CoVSi (space group P$\bar{6}$2m) by MACE-MPA-0 (machine-learned potential) → elastic constant C44 144.8 GPa, Poisson's ratio (Hill average) 0.309, longitudinal speed of sound in a polycrystal 7.024 km/s, transverse speed of sound in a polycrystal 3.691 km/s, elastic Debye temperature 536.6 K
SnGeSe (space group P4/nmm) by MGGAC → theoretical band gap 0.00 eV
ZrRu2N (space group P4/nmm) by HSE12s (remark: doubtful) → volume 13.2 Å³/atom
TaSe$_2$ (space group R$\bar{3}$m) by r2SCAN+D3(BJ) → density of states within about 0.2 eV of the Fermi level 0.532 states/eV per atom, mean Fermi velocity 5.040 10⁵ m/s
ZrSi2 (space group Cmcm), +2.25% uniaxial strain along [100] by TPSS → energy relative to the unstrained cell 5.009 meV/atom, uniaxial stress, positive in tension 4.351 GPa
Ta$_2$Lu$_3$Y$_3$O$_{14}$ (space group C2) by HSE → theoretical band gap 5.03 eV
cubic perovskite URbO$_3$ by LDA+U (remark: doubtful) → lowest optical phonon at the zone centre (negative if imaginary) 103.8 cm⁻¹
ZrO$_2$ (space group Pca2$_1$) by HSE → volume 11.3 Å³/atom; vs measured: volume = 11.28 Å³/atom (diffraction)
CuInS (space group Pnma) by MACE-MPA-0 (machine-learned potential) (remark: doubtful: it relaxed to a cell whose proportions differ from the given one's by over 8%) → shear modulus (Hill average) 14.99 GPa, Young's modulus (Hill average) 40.42 GPa, highest zone-centre vibration of the computed cell 250.5 cm⁻¹, Poisson's ratio (Hill average) 0.348, longitudinal speed of sound in a polycrystal 3.323 km/s, transverse speed of sound in a polycrystal 1.602 km/s
NbHf$_5$C$_3$ (space group P31m) by r²SCAN → density of states within about 0.2 eV of the Fermi level 0.729 states/eV per atom
GeF4 (space group I-43m), at 1 GPa by DD-r2SCANH → onset of strong absorption (10 per μm) 12.69 eV, reflectance at 589 nm 1.788 %, refractive index at 589 nm 1.309, extinction coefficient at 589 nm 0.000, refractive index at 193 nm 1.337, extinction coefficient at 193 nm 0.000
VTi5ZrN7 (space group R3m) by GGA-PBEsol → energy of formation -1.79 eV/atom
In$_5$BiS$_2$Te$_7$ (space group Cm) by DFT-LDA (remark: doubtful: it includes the strain energy of another functional's geometry) → energy of formation -0.24 eV/atom
Co$_2$HfMg (space group Fm$\bar{3}$m) by PET-OMat-S (machine-learned potential) → bulk modulus 136 GPa
InNiPtMg (space group F$\bar{4}$3m), P = 8 GPa by WC+SOC → density of states within about 0.2 eV of the Fermi level 0.486 states/eV per atom, mean Fermi velocity 6.763 10⁵ m/s
NiAs-type SnIr, P = 12 GPa by sX-LDA → theoretical band gap 0.00 eV